Calculated properties

Calculations on α-nitrogen (N) (at 3 GPa) with HSE06+D3 yield a theoretical band gap of 8.97 eV. In experiments on N2 (Pa-3), the optical gap is 8.5 eV (film, 6 K, VUV absorption).

With HSE06 hybrid DFT, we obtain for rhombohedral Sc2YAl2N5 [R3m] (-1.5% biaxial strain in the (0001) plane) a theoretical band gap of 1.13 eV.

Calculations on rock-salt LaO with TM yield a theoretical band gap of 0.00 eV. In the lab, LaO (Fm-3m) shows a band gap of 0 eV (NaCl type, metallic, no gap).

With r²SCAN+rVV10, we obtain for tetragonal CrMoCo8 [P4/m] (remark: doubtful) a theoretical band gap of 0.00 eV.

With LDA+SOC, we obtain for InGaAl2P3As [Cm] a theoretical band gap of 1.31 eV.

Calculations on orthorhombic ZnGa2O4 [Imma] with HSEsol yield a theoretical band gap of 3.25 eV.

Calculations on tetragonal NbTiN [P4/nmm] with vdW-DF3-opt2 yield a theoretical band gap of 0.00 eV.

With r2SCAN meta-GGA, we obtain for Ca2Nb2O7 [C2/m] a theoretical band gap of 4.57 eV. When Ca2Nb2O7 (phase not stated) is measured, the band gap is 4.3 eV (powder).

Calculations on A15 Zr3Au with DFT-LDA yield a theoretical band gap of 0.00 eV. As measured, it has a band gap of 0 eV (a metal, no gap).

Calculations on alpha-V2O5 with r²SCAN+D3(BJ) yield a theoretical band gap of 2.11 eV. In the lab, it shows a band gap of 2.2 eV (indirect).

With DFT-LDA, we obtain for monoclinic AuTlBr4 [C2/m] (-2.25% biaxial strain in the (010) plane) a theoretical band gap of 0.53 eV.

Calculations on tetragonal Y6AgAu3In2 [I4mm] with HSEsol yield a theoretical band gap of 0.00 eV.

Calculations on monoclinic AlPSeS2 [C2/m] with MN15 yield a theoretical band gap of 3.35 eV.

With DD-RSH-CAM+SOC, we obtain for rhombohedral ZrTeHBr [R3m] a theoretical band gap of 1.92 eV.

With evGW0@r²SCAN, we obtain for monoclinic K2SnBr4 [C2/m] a theoretical band gap of 4.17 eV.

With BEEF-vdW, we obtain for orthorhombic CaTi2O5 [Pmmn] a theoretical band gap of 3.05 eV.

Calculations on rhombohedral ZnIn4As4S [R3m] (on the lattice of ZnIn4P4S) with r²SCAN+rVV10 yield a theoretical band gap of 0.45 eV.

With r2SCAN meta-GGA, we obtain for trigonal Ta2HfSi3C6 [P3m1] a theoretical band gap of 0.00 eV.

With DFT (PBEsol), we obtain for orthorhombic InGa3Sb4 [Pmm2] a theoretical band gap of 0.00 eV. In experiments on Ga0.75In0.25Sb (alloy, F-43m), the band gap is 0.5 eV (polycrystal, 300 K, electrical and optical).

Calculations on monoclinic HfTa3Rh4 [Cm] with r2SCAN meta-GGA yield a theoretical band gap of 0.00 eV.

Calculations on L10 ZnPt with HSE12 yield a theoretical band gap of 0.00 eV.

With DD-RSH-CAM, we obtain for Rb3ClI2 [Immm] a theoretical band gap of 6.72 eV.

Calculations on orthorhombic Zn2Cd3S2Te3 [Imm2] with PBE0-1/3 yield a theoretical band gap of 2.55 eV.

With SCAN, we obtain for trigonal RbHgAlF6 [P312] a theoretical band gap of 3.72 eV.